Calculated properties

orthorhombic SrPbO3 in Pnma / optB86b-vdW / ΔE$_f$: -1.9 eV atom⁻¹ [lab value: formation enthalpy -949.4 kJ/mol (powder, 298.15 K, isoperibol solution calorimetry in 6M HCl)]
EuK$_2$GeSe$_5$ in P2$_1$/c, geometry: r2SCAN-rVV10 / CAM-B3LYP / calculated smallest valence-to-conduction band separation at the same k-point: 4.64 eV [lab value: band gap 1.84 eV (monoclinic)]
CaFe2O4-type In$_2$SrO$_4$, at the r²SCAN equilibrium geometry / evGW0 / calculated band-gap energy: 4.0 eV [lab value: band gap 3.6 eV (tunnel structure)]
BaPdI$_4$O$_{12}$ in P1, at the r²SCAN equilibrium geometry / PBE0 / calculated smallest valence-to-conduction band separation at the same k-point: 4.70 eV [lab value: band gap 1.97 eV (UV-vis diffuse reflectance)]